* Sr-Pd-Zn compound SrPdZn3 [I4mm, No. 107]: r²SCAN+rVV10 volume per atom 19.7 Å³/atom
* chalcopyrite copper aluminium disulphide, uniaxial strain ∥ [001]: +3%: r²SCAN+D3(BJ) static dielectric constant κ 7.9 [experiment: unstrained CuAlS2 (I-42d): static permittivity = 7]
* radium yttrium molybdenum oxide Ra2YMoO6 [Fm-3m, No. 225], -0.75% isotropic strain within the (001) plane: GAM volume per atom 15.6 Å³/atom
* iridium palladium oxide IrPdO4 [Cmmm, No. 65], +2.25% isotropic strain within the (001) plane: MS2 net spin moment 0.20 Bohr magnetons per atom
* BiGe2S5Sb [R3m, No. 160]: rVV10 enthalpy of formation -0.38 eV per atom
* As2Cs2Ga2O [C2/m, No. 12]: PBEsol bulk modulus K 30 GPa
* montroydite (mercury monoxide) [Pnma, No. 62], +3.38% [100]/[001] shear strain: PET-OMAD-S+D3(BJ) (machine-learned potential) frequency of the lowest Γ-point optical mode (negative values denote imaginary frequencies) 38.13 cm⁻¹
* BeSe [P63/mmc]: LDA volume per atom 14.2 Å³/atom
* LaCu2Al [R-3m]: LAK enthalpy of formation -0.35 eV per atom
* yttrium gallium selenide Y3GaSe2 [Immm, No. 71]: revTPSS density of states within about 0.2 eV of the Fermi energy 0.229 states/eV per atom
* scandium tantalum carbide ScTaC2 [R-3m, No. 166]: LDA enthalpy of formation -0.76 eV per atom
* As2B4InPSb2 [P1, No. 1]: PBEsol hardness (Vickers, empirical estimate) 11.81 GPa, longitudinal wave velocity of the polycrystalline aggregate 6.043 km/s, transverse wave speed c_T in a polycrystalline solid 3.699 km/s, Debye temperature from elastic constants 473.6 K
* Cu2SSc2Te3 [C2, No. 5], +1.5% biaxial strain in (100), no Poisson relaxation: r2SCAN (remark: doubtful: the gap is so narrow that the bands may be crossed or inverted) calculated bandgap energy 0.03 eV
* TiFeCoSi [F-43m]: vdW-DF-cx enthalpy of formation -0.73 eV per atom
* Sc-Al-Pb compound Sc3AlPb [Pm-3m, No. 221]: PBEsol Poisson's ratio ν_H in the Hill approximation 0.244, longitudinal wave velocity of the polycrystalline aggregate 4.383 km/s, transverse wave speed c_T in a polycrystalline solid 2.551 km/s, Debye temperature from elastic constants 284.9 K
* NaAgF2 [R-3m]: r2SCAN theoretical density 4.687 g cm⁻³, average nearest-neighbor distance ⟨d_NN⟩ 2.098 Å, lattice parameter a 3.241 Å, c 19.73 Å, average distance from the Na site to its 6 nearest neighbors 2.245 Å
* C4KNaPt2Rb2 [Cm, No. 8]: PBEsol volume per atom 23.7 Å³/atom
* potassium sodium cadmium selenide KNaCdSe2 [I-4m2, No. 119]: r²SCAN+D3(BJ) calculated minimum vertical band gap 1.555 eV
* Cu2HgBrCl2I [P1], +1.6% biaxial strain in the (001) plane, other dimensions held: r2SCAN frequency of the lowest Γ-point optical mode (negative values denote imaginary frequencies) 28.10 cm⁻¹
* magnesium cadmium zinc sulfide Mg2CdZn3S6 [P3m1, No. 156]: MACE-MPA-0 (machine-learned potential) enthalpy of formation -0.79 eV per atom
* O8PtSSe [Cm, No. 8], +1.6% isotropic strain within the (010) plane: PET-OMat-S+D3(BJ) (machine-learned potential) E(ε) − E(0) 0.949 meV/atom, average of the two in-plane principal stresses (tension taken as positive) 0.673 GPa
* Ba2Bi2O2STe2 [C2/m, No. 12]: PBEsol CBM effective mass 0.27 m_e
* Pb2SnS2Te [P3m1]: HSE06 (remark: doubtful: it includes the strain energy of another functional's geometry) enthalpy of formation -0.43 eV per atom
* CoTeI [Pmmn], +2.4% uniaxial strain along [100], other dimensions held: rVV10 calculated bandgap energy 0.00 eV